Crystal & Symmetry & System & Theory & Thermodynamic driving force for aqueous decomposition at pH 7 and a potential of 1.23 V [eV per atom] & Dissolved plus gaseous atom fraction on an O- and H-free basis (pH = 7, E = 1.23 V) [%] & Volume ratio of oxygen-containing solid products to the parent phase at pH 7 and 1.23 V \\
\hline
Na$_8$O$_{10}$P$_2$ & P-1 & pH: 7 & a Pourbaix diagram (r²SCAN, with tabulated energies of ions and oxides) & 0.40 & 100 & 0.0 \\
AuPt$_7$O$_{16}$ & P-1 & pH: 7 & a Pourbaix diagram (r²SCAN, with tabulated energies of ions and oxides) & 0.07 & 0.0 & 0.9 \\
BiCa$_2$I & R-3m & pH: 7 & a Pourbaix diagram (r²SCAN+rVV10, with tabulated energies of ions and oxides) & 3.41 & 50 & 0.6 \\
GaZn$_2$LiO$_4$ & Pc & pH: 7 & a Pourbaix diagram (r²SCAN, with tabulated energies of ions and oxides) & 0.14 & 62 & 0.4 \\